Computed values

formula & symmetry & case & method & remark & result & experiment \\
\hline
Ni$_4$Cu$_7$Zn(0001) & P6$_3$, #173 & - & r2SCAN & on the NiCuZn side of (0001), next to Cu and Ni & energy of dissociatively adsorbed H$_2$ with adjacent fragments, using the r²SCAN functional -0.77 eV & - \\
Mg2Pd2Sn & P4/mbm & - & a learned potential, on a structure that the potential relaxed and DFT didn't & - & MLIP-relaxed volume (no DFT relaxation) 17.49 Å3/atom; energy of formation ΔE$_f$ from a machine-learned interatomic potential at the geometry optimized with that potential rather than DFT -0.610 eV atom⁻¹; ΔE$_{MLIP}$ vs. competing phases (MLIP-relaxed, not DFT-relaxed) 57 meV/atom & - \\
β-mercuric sulfide & F$\bar{4}$3m, #216 & - & r2SCAN+rVV10 & - & volume 26 Å3/atom & volume = 25.05 Å³/atom (diffraction) \\
Pb3Hf2O10 & Pbcn & (010) surface & r2SCAN & - & surface energy σ 1.2 J/m^2 & - \\